1. GaAl3P2As2 (Pm), +0.8% uniaxial strain along [001]: HSE06@PBE computed band gap 2.0 eV
2. intermetallic PdAuSn2 (P-3m1), +2% uniaxial strain along [0001], other dimensions held: DFT-PBEsol computed band gap 0.0 eV
3. MnZnTe2 (Cm): DFT-PBE computed band gap 0.9 eV; vs expt.: MnZnTe2 (alloy, F-43m): optical gap 2.0 eV (UV-vis-NIR absorption edge)
4. Mo3ReS4Se4 (P3m1): GFN1-xTB (tight binding) (remark: doubtful: it relaxed to a cell whose proportions differ from the given one's by over 8%) computed band gap 0.0 eV
5. fluorite CaF2, -1.2% biaxial strain in the (001) plane: DFT (LDA) computed band gap 7.1 eV; vs expt.: unstrained CaF2 (Fm-3m): optical gap 11.11 eV (single crystal, synchrotron normal-incidence reflectance)
6. CaSbBr (Fmmm): DFT (LDA) computed band gap 0.0 eV
7. lead strontium zirconium oxide PbSrZr2O6 (P4/mmm), at 6 GPa: DFT-PBE computed band gap 3.2 eV
8. akimotoite (MgSiO3): DFT-HSE06 computed band gap 8.5 eV; vs expt.: MgSiO3 (enstatite, Pbca): band gap 8.8 eV (300 K, normal-incidence specular reflectance)
9. SnZr2O6 (C2): HSE06+D3(BJ)-ATM computed band gap 5.4 eV
10. NaBiZr2O6 (R3): DFT-PBEsol computed band gap 3.2 eV
11. tin silicide SnSi7 (P-43m), +1.5% uniaxial strain along [110]: GFN1-xTB (tight binding) computed band gap 0.0 eV
12. Ga2PSb (P-4m2): LAK computed band gap 0.5 eV
13. Ba2CaTeO6 (I4/m): HSE06@PBE computed band gap 5.2 eV
14. Hf3ZrO8 (P-42m), +0.5% uniaxial strain along [001]: DFT-PBE computed band gap 4.4 eV
15. V2O5 (Pmm2): DFT (LDA) computed band gap 0.0 eV; vs expt.: V2O5 (orthorhombic alpha-V2O5, Pmmn): optical gap 2.47 eV (powder, UV-Vis absorption)
16. strontium titanium tin oxide Sr2TiSnO6 (P4/mmm): PBE+U computed band gap 2.3 eV
17. C16 Al2Cu, +3% biaxial strain in the (001) plane, other dimensions held: DFT-PBEsol computed band gap 0.0 eV; vs expt.: unstrained Al2Cu (Al2Cu type, I4/mcm): band gap 0 eV (a metal, no gap)
18. titanium hafnium molybdenum carbide Ti2HfMoC4 (P2/m): DFT-r2SCAN computed band gap 0.0 eV
19. Zr3S2Se4 (P-3m1), on the lattice of Pt3S2Se4: DFT-HSE06 computed band gap 0.0 eV
20. HfSnSi2O8 (I-4m2), -2.4% biaxial strain in the (001) plane: HSE06@PBE computed band gap 4.7 eV
21. Ge3HfO8 (P2/m): GW (G0W0@PBE) computed band gap 3.4 eV
22. TiSiC2 (P3m1), at 12 GPa: r2SCANh computed band gap 2.0 eV
23. LaYLu2O6 (Pm): revTPSS computed band gap 3.6 eV
24. trigonal Se (P3121), +3% biaxial strain in the (0001) plane: r2SCAN+D3(BJ) computed band gap 1.3 eV; vs expt.: unstrained Se (hexagonal, P3121): band gap 1.74 eV (300 K)